DFT results

kyanite (Al₂SiO₅) / r²SCAN / lattice constant a: 5.568 Å / b lattice parameter: 7.122 Å / lattice parameter c: 7.851 Å [expt.: a = 7.126, b = 7.852, c = 5.572 Å (single crystal, single-crystal X-ray diffraction, on the paper's own axes)]
B1 Ca1 Pt3 (space group P6̄m2, hexagonal), Oᵢ[0], 30-atom cell / r²SCAN / largest atomic shift in the host crystal: 0.613 Å
LaZnGe (space group I-4m2) / HSE06 / density of electronic states g(E) within roughly 0.4 eV on either side of the Fermi level: 0.453 states/eV per atom
Br6 Ge1 Hg1 Tl2 (space group R3, rhombohedral), Pb_Tl (site 1 of 2), 1 in 6 / PBEsol / lattice constant a: 7.582 Å / lattice parameter c: 19.91 Å / mean distance between the dopant and its 6 nearest neighbours: 3.044 Å / volume change per atom: 4.028 %
As4 Br1 Ca8 Cl1 I2 (space group P2/m, monoclinic) / PBEsol (remark: doubtful) / electron band mass: 0.42 mₑ
Ag1 Al6 (112̄0) surface (space group R3̄m, rhombohedral), 7.2 Å film / PBEsol / workfunction: 4.12 eV
F8 Ge2 Sn1 (space group C2/m, monoclinic), sheet, 3 layers / rVV10 / VBM depth below vacuum: 7.35 eV
Al1 In3 P2 Sb2 (space group Cmm2, orthorhombic) / PBEsol / K0: 55 GPa
As1 P1 V1 W1 (010) surface (space group Pmn2₁, orthorhombic), 17.1 Å film / PBEsol / workfunction: 4.82 eV
Ag1 In1 S2 (space group Pmn2₁, orthorhombic), P_S (next to 1 Ag and 3 In), 1 in 16 / LDA / density of electronic states g(E) within roughly 0.4 eV on either side of the Fermi level: 0.140 states/eV per atom
Ba4Au5Ge3 (space group Cm) / r²SCAN / lattice constant a: 12.05 Å / b lattice parameter: 4.673 Å / lattice parameter c: 11.70 Å
Ge1 W1 Zr1 (space group Pnma, orthorhombic), Heᵢ[0], 24-atom cell / MS1 / density of electronic states g(E) within roughly 0.4 eV on either side of the Fermi level: 0.418 states/eV per atom